First-principles data

When anti-Ruddlesden–Popper Ba₄As₂O (under biaxial strain of +0.8% in the (100) plane) is calculated with HSE06@PBE, the calculated band gap is 1.26 eV.
We ran PBE+D3(BJ) on Bi1 Sc1 Se1 Te2 (space group R3m) and found that its calculated band gap is 0.32 eV.
When In2MgPb (space group P63/mmc) (on the lattice of Na2MgPb) is calculated with DFT-PBE, the calculated band gap is 0.00 eV.
When zirconium silicate (space group Pmmm) (P = 5 GPa) is calculated with rigid-ion Morse (force field), the mean atomic volume is 10.6 A^3/atom. Experimentally, ZrSiO4 (I41/amd) at ambient pressure has a volume of 10.97 Å³/atom (diffraction).